{"formula": "InRuSn4", "sg": "I4/mcm, tetragonal", "xc": "PBEsol", "density of states within about 0.4 eV of the Fermi energy [states/eV per atom]": 0.522, "modulus of rigidity (Hill average) [GPa]": 23.50, "aggregate Young's modulus Y (VRH) [GPa]": 63.93, "single-crystal elastic constant C11 [GPa]": 124.7, "single-crystal elastic constant C12 [GPa]": 44.74, "single-crystal elastic constant C13 [GPa]": 54.08}
{"formula": "lacunar spinel Mo4AlS8", "sg": "F-43m, cubic", "case": "ε_biax = -1.5% in the (001) plane", "xc": "PBE", "remark": "doubtful: the average over energy may be far from the value at the Fermi level itself, and can even change the other way", "density of states within about 0.4 eV of the Fermi energy [states/eV per atom]": 0.368}
{"formula": "LiZn2O3", "sg": "C2/c, monoclinic", "case": "uniaxial [010] strain of -0.8%", "xc": "PBEsol", "remark": "doubtful", "density of states within about 0.4 eV of the Fermi energy [states/eV per atom]": 0.576}
{"formula": "SnCO4", "sg": "P4/nbm, tetragonal", "xc": "r²SCAN", "remark": "doubtful", "density of states within about 0.4 eV of the Fermi energy [states/eV per atom]": 0.034}
{"formula": "RuCuAl2", "sg": "Amm2", "case": "-3% biaxial strain in the (001) plane, other dimensions held", "xc": "PBEsol", "density of states within about 0.4 eV of the Fermi energy [states/eV per atom]": 0.328, "avg. in-plane stress (+ = tension) [GPa]": -13.24}
{"formula": "Ge2C", "sg": "P3m1", "case": "on the lattice of Si2C", "xc": "SCAN", "density of states within about 0.4 eV of the Fermi energy [states/eV per atom]": 0.120}
{"formula": "MgCr6Al2GaAs3", "sg": "P-6m2, hexagonal", "case": "ε_biax = +1% in the (0001) plane", "xc": "TPSS", "density of states within about 0.4 eV of the Fermi energy [states/eV per atom]": 0.702}
{"formula": "Sn3C2Ge", "sg": "P3m1, trigonal", "xc": "TPSS", "density of states within about 0.4 eV of the Fermi energy [states/eV per atom]": 0.197}
{"formula": "ZrFe6Ge6", "sg": "P6/mmm, hexagonal", "case": "FM", "experiment": "ZrFe6Ge6 (P6/mmm): ordered moment 1.96 μB (for Fe, 2 K, powder neutron diffraction)", "xc": "PBEsol", "density of states within about 0.4 eV of the Fermi energy [states/eV per atom]": 0.911, "spin polarization P close to the Fermi level [%]": -23.03, "largest on-site spin moment [Bohr magnetons]": 1.816}
{"formula": "HfZrTaO6", "sg": "P-3m1", "case": "P-3m1 order with 0% unlike pairs", "xc": "PBE", "density of states within about 0.4 eV of the Fermi energy [states/eV per atom]": 0.171, "relative energy vs. P3m1 ordering [meV atom⁻¹]": -19.68}
{"formula": "BaNi2PAs", "sg": "P4mm", "case": "spins ferromagnetic", "xc": "PBE", "remark": "doubtful", "density of states within about 0.4 eV of the Fermi energy [states/eV per atom]": 0.670, "spin polarization P close to the Fermi level [%]": -22.51}
{"formula": "Ta6ZrSiC4", "sg": "P-6m2, hexagonal", "xc": "PBE", "density of states within about 0.4 eV of the Fermi energy [states/eV per atom]": 0.538}
{"formula": "RuCo3PdSi10", "sg": "Imm2", "xc": "LDA", "density of states within about 0.4 eV of the Fermi energy [states/eV per atom]": 0.384}
{"formula": "SnSeClI", "sg": "Cm, monoclinic", "xc": "PBE+D3(BJ)", "density of states within about 0.4 eV of the Fermi energy [states/eV per atom]": 0.242}
{"formula": "InCuO", "sg": "Cmme, orthorhombic", "xc": "PBE", "density of states within about 0.4 eV of the Fermi energy [states/eV per atom]": 0.165}
{"formula": "Nb4CN3", "sg": "Pmm2", "xc": "PBEsol", "density of states within about 0.4 eV of the Fermi energy [states/eV per atom]": 0.351, "relative energy vs. Fmm2 ordering [meV atom⁻¹]": -0.764}
{"formula": "Na2VAlO4", "sg": "C2/m, monoclinic", "case": "FM", "xc": "LDA", "density of states within about 0.4 eV of the Fermi energy [states/eV per atom]": 0.314, "spin polarization P close to the Fermi level [%]": 90.82, "largest on-site spin moment [Bohr magnetons]": 1.618}
{"formula": "Zr3WGe3Si5", "sg": "P2, monoclinic", "case": "sheared by +6.75% between the [010] and [100] axes", "xc": "LDA", "density of states within about 0.4 eV of the Fermi energy [states/eV per atom]": 0.295}
{"formula": "HfCd2", "sg": "P63/mmc", "case": "-1% biaxial strain in the (0001) plane", "xc": "PBEsol", "density of states within about 0.4 eV of the Fermi energy [states/eV per atom]": 0.943, "strain energy [meV atom⁻¹]": 2.662, "avg. in-plane stress (+ = tension) [GPa]": -2.050}
{"formula": "Cu3Si4O12", "sg": "Im-3, cubic", "xc": "WC", "density of states within about 0.4 eV of the Fermi energy [states/eV per atom]": 0.334, "spin polarization P close to the Fermi level [%]": 34.92, "largest on-site spin moment [Bohr magnetons]": 0.193}
{"formula": "WTi3O8", "sg": "C222", "case": "-3% biaxial strain in the (010) plane", "xc": "PW91", "remark": "doubtful: the average over energy may be far from the value at the Fermi level itself, and can even change the other way", "density of states within about 0.4 eV of the Fermi energy [states/eV per atom]": 0.487, "spin polarization P close to the Fermi level [%]": 53.55}
{"formula": "TaNbC2", "sg": "C2/m, monoclinic", "xc": "r²SCAN", "density of states within about 0.4 eV of the Fermi energy [states/eV per atom]": 0.324}
{"formula": "ZrTaAlC", "sg": "P-6m2, hexagonal", "xc": "PBE", "density of states within about 0.4 eV of the Fermi energy [states/eV per atom]": 0.342}
{"formula": "TlTi5S8", "sg": "C2/m, monoclinic", "case": "ε_biax = +1.2% in the (001) plane", "xc": "GFN1-xTB (tight binding)", "density of states within about 0.4 eV of the Fermi energy [states/eV per atom]": 2.241, "strain energy [meV atom⁻¹]": 1.603, "avg. in-plane stress (+ = tension) [GPa]": 0.974}